First-principles data

| Crystal | Symmetry | Case | Theory | Remark | Result | expt. |
|---|---|---|---|---|---|---|
| CdZn2SeTe2 | Cm | - | DFT (LDA) | - | lowest optical phonon frequency at Γ (imaginary shown as negative) 43.86 cm-1 | - |
| GaB4P5 | Cm | -1.2% biaxial strain in the (001) plane | GFN1-xTB (tight binding) | - | me* 0.43 m₀ | - |
| Cu2FeSnSe4 | Fmm2 | (100) plane strained biaxially by -1.6% | MACE-MPA-0 (machine-learned potential) | - | energy difference ΔE with respect to the unstrained lattice 3.272 meV per atom; mean in-plane normal stress in the tension-positive convention -1.391 GPa | - |
| MnHfO3 | R3c | - | DFT (LDA) | not the ground state; doubtful | me* 2.91 m₀ | - |
| KInP2O7 | C2 | - | DFT-PBEsol | - | density 3.076 g/cm3; average distance from each atom to its closest neighbor 1.700 Å; cell length a 7.299 Å; b 8.844 Å; lattice parameter c 5.534 Å; conventional unit-cell parameter β 97.75 degrees | - |
| HfGeO4 | I4_1/a | (001) plane strained biaxially by +1.5% | PET-OMAD-S+D3(BJ) (machine-learned potential) | - | average volume per atom 10.3 Å^3/atom | unstrained HfGeO4 (I41/a): volume 10.34 Å³/atom (diffraction) |
| NbReS2Te2 | P-6m2 | - | PBE+D3(BJ) | - | ΔHf -0.34 eV/atom | - |
| MoGe | P2_13 | (001) plane strained biaxially by +1% | DFT-PBEsol | - | average volume per atom 15.3 Å^3/atom | - |
| PbSnNb2O6 | P4/mmm | - | vdW-DF-C09 | - | average volume per atom 13.2 Å^3/atom | - |
| In4PAs2Sb | R3m | -0.75% biaxial strain in the (0001) plane | TPSS | - | theoretical band-gap energy 0.00 eV | - |
| Tl3Mn2F7 | I4/mmm | - | PBE+U | - | magnetic moment per atom 0.00 μB/atom | - |
| Cu4In3AlO8 | C2/m | - | DFT-PBEsol | - | theoretical band-gap energy 0.52 eV | - |
| PbCl2 | P4_2/mnm | - | DFT-PBEsol | - | hole effective mass mh* harmonically averaged over directions 1.205 m₀ | - |
| ZrTiPdSi3 | Amm2 | - | DFT-PBEsol | - | ΔHf -0.61 eV/atom | - |
| Zn2As2O7 | C2/m | - | DFT (r2SCAN) | - | me* 0.30 m₀ | - |
| cubic PbHfO3 | Pm-3m | started as Pmmm | DFT-PBEsol | - | lowest optical phonon frequency at Γ (imaginary shown as negative) -111.8 cm-1; average high-frequency dielectric constant 6.706; zero-frequency electronic refractive index (directional average) 2.590; Δn (ne − no) 0.000 | - |
| Hf2CTe2 | I4/mmm | - | r²SCAN+D3(BJ) | - | density 8.046 g/cm3; average distance from each atom to its closest neighbor 2.511 Å; cell length a 4.420 Å; mean distance d_avg of the 4 nearest atoms from the Te site 2.963 Å | - |
| MoReTe4 | P-6m2 | - | DFT-PBE | doubtful: it includes the strain energy of another functional's geometry | ΔHf 0.09 eV/atom | - |
| Mn6GaSn | P-6m2 | ferromagnetic order | DFT-PBEsol | - | highest spin magnetic moment among all atomic sites 1.453 μB | - |
| Cs2Ge2Cl3Br3 | Cm | - | hybrid DFT (HSE06) | - | theoretical band-gap energy 0.72 eV | - |
| In2GaN3 | P3m1 | - | PET-MAD-S 1.6 (machine-learned potential) | - | average volume per atom 14.2 Å^3/atom | - |
| B1 CdO | - | - | LDA (VWN) | doubtful | D(E) averaged from about 0.2 eV below to about 0.2 eV above EF 0.053 states/eV per atom | - |
| Li3Ag | Fm-3m | - | DFT (r2SCAN) | - | average volume per atom 16.8 Å^3/atom | - |
| Ni2In3 | P-3m1 | +1.5% biaxial strain in the (11-20) plane | DFT-PBEsol | doubtful | energy difference ΔE with respect to the unstrained lattice 4.111 meV per atom | - |
| SiH | P-3m1 | (0001) plane strained biaxially by -1% | r²SCAN+D3(BJ) | - | energy difference ΔE with respect to the unstrained lattice 1.600 meV per atom; mean in-plane normal stress in the tension-positive convention -1.547 GPa | - |
| rock-salt NaF | Fm-3m | +2% biaxial strain in the (111) plane | DFT-PBEsol | - | average high-frequency dielectric constant 1.879; zero-frequency electronic refractive index (directional average) 1.371; Δn (ne − no) -0.004 | unstrained NaF (Fm-3m): electronic permittivity 1.7 (from n squared), refractive index 1.326 (single crystal, at 589 nm, 298 K) |
| AlGa5As6 | P31m | - | DFT-PBEsol | - | density 5.025 g/cm3; average distance from each atom to its closest neighbor 2.449 Å; cell length a 6.917 Å; lattice parameter c 6.581 Å; mean distance d_avg of the 4 nearest atoms from the Al site 2.457 Å | - |
| GeSiO4 | Cmmm | - | GLLB-SC | - | me* 0.37 m₀ | - |
| V2N3 | P-3m1 | - | PET-OMat-S (machine-learned potential) | - | average volume per atom 8.5 Å^3/atom | - |
| HfSnS4 | P3m1 | -1% biaxial strain in the (0001) plane | PBE+D3(BJ) | - | cell length a 3.599 Å; lattice parameter c 11.74 Å; density 5.367 g/cm3; average distance from each atom to its closest neighbor 2.551 Å; minimum distance from Hf to its nearest neighbors 2.540 Å; largest Hf–ligand distance in the first coordination shell 2.541 Å | - |
| PtP2 | C2/c | - | DFT-PBEsol | without LO-TO splitting | highest-frequency Γ mode without LO–TO splitting 483 cm-1 | - |
| Mg3ZnN | Pm-3m | - | PET-OMat-S (machine-learned potential) | - | ΔHf -0.35 eV/atom | - |